DFT results

LAK gives Li2Mn3GaO8 [R-3m] (at 16 GPa) a DOS within ~0.4 eV of E_F of 0.176 states/eV per atom, a DOS spin polarization near E_F of -90.81 % and a largest local magnetic moment (spin contribution) of 2.565 μB. DFT (LDA) gives CoGe2 [Cmce, #64] (at 2 GPa) a DOS within ~0.4 eV of E_F of 0.392 states/eV per atom. DFT-PBEsol gives Ni2GeSi [P21/m] (+1% biaxial strain in the (001) plane) an a-axis lattice constant of 5.281 Å, a length of lattice vector b of 3.404 Å, a c-axis lattice parameter of 5.606 Å, a mass density of 7.186 g/cc, a mean nearest-neighbour (NN) spacing of 2.299 Å and a shortest Ge–neighbor distance in the first coordination shell of 2.334 Å. DFT-r2SCAN predicts that ordered GeS0.2Te0.8 [Cm, #8] has a shortest Te–neighbor distance in the first coordination shell of 2.790 Å and a longest Te bond length in the first coordination shell of 3.349 Å. PBE+U predicts that Sr4CoMoO8 [Cmmm, #65] has a net magnetic moment μ of 0.00 μB per atom. MACE-MPA-0 (machine-learned potential) predicts that Pb7SnS4Se4 [Cmmm, #65] has a formation enthalpy of -0.53 eV/atom. DFT-PBEsol predicts that WTi3C4 [R-3m, #166] (+2% biaxial strain in the (0001) plane, other dimensions held) has a DOS within ~0.2 eV of E_F of 0.288 states/eV per atom, an elastic strain energy of 16.99 meV per atom and an average in-plane stress (tensile positive) of 13.18 GPa. DFT-PBEsol gives BaSrHfSnO6 [Pmmm, #47] (+0.8% uniaxial strain along [010]) a calculated bandgap of 3.37 eV. PBE+U gives Fe2Ti2O7 [C2/m, #12] a largest local magnetic moment (spin contribution) of 4.290 μB. PBE+D3(BJ) predicts that ordered ZnSe0.5Te0.5 [P3m1, #156] (-2.4% uniaxial strain along [0001]) has a conduction-band effective mass of 0.11 m0. DFT-PBEsol gives Pt4TiSi3 [Pm] (-0.8% biaxial strain in the (010) plane) a longest Pt bond length in the first coordination shell of 2.952 Å and a perpendicular strain ε_⊥ along the (010) normal of 1.253 %. DFT-PBE gives WSSe [P-6m2, #187] (at 4.5 GPa) a calculated lowest direct band-gap energy E_dir of 1.626 eV. In experiments on WSSe (alloy, P63/mmc), the optical gap is 1.77 eV (1 layer, micro-photoluminescence peak). DFT-PBEsol gives SiGeAs2O [P21] a m_h* (harmonic average over directions) of 0.466 m0. GFN1-xTB (tight binding) gives 24R-SiC [R3m] (+2.4% shear strain between [0001] and [1-100]) a conduction-band effective mass of 0.62 m0. Measurements on unstrained SiC (α, wurtzite, P63mc) find an electron mass of 0.6 m_e. DFT (LDA) gives CuO [P4/nmm, #129] (on the lattice of SnO) a DOS within ~0.4 eV of E_F of 0.432 states/eV per atom. PET-OMat-S (machine-learned potential) gives beta-NaFeO2-type MgSiN2 (+1.2% uniaxial strain along [010]) a V/N of 10.9 Å^3/atom. DFT-PBEsol gives Hf5CuSn3 [P63/mcm] (at 2 GPa) a volumetric strain of -1.494 %. DFT (LDA) predicts that a sheet of GeSe (+2.25% uniaxial strain along a shortest lattice vector) has an elastic strain energy of 2.676 meV per atom and a uniaxial stress (tension positive) of 0.966 N/m. PET-MAD-S 1.6 (machine-learned potential) predicts that TiNbAlC [P63mc, #186] has a relative energy vs. the P-3m1 ordering with 0% heteroatomic pairs of -28.05 meV per atom. DFT-PBEsol predicts that SnGe2Te3 [P-3m1, #164] (+3% uniaxial strain along [11-20]) has an elastic strain energy of 5.544 meV per atom and a uniaxial stress (+ tensile, − compressive) of 2.154 GPa. DFT-PBEsol gives alpha-LiAlO2 [R-3m, #166] (-1.2% biaxial strain in the (0001) plane) a perpendicular strain ε_⊥ along the (0001) normal of 0.296 %. MS2 gives AlB2N3 [Cm, #8] (-1.2% biaxial strain in the (001) plane) a conduction-band effective mass of 1.01 m0. DFT-r2SCAN gives HgZnSeTe [R3m, #160] (+2% uniaxial strain along [11-20]) a V/N of 29.1 Å^3/atom. GW (G0W0@PBE) predicts that ordered Mg0.5Zn0.5F2 [Cmmm, #65] (+4.5% shear strain between [010] and [001]) has a calculated lowest direct band-gap energy E_dir of 8.837 eV.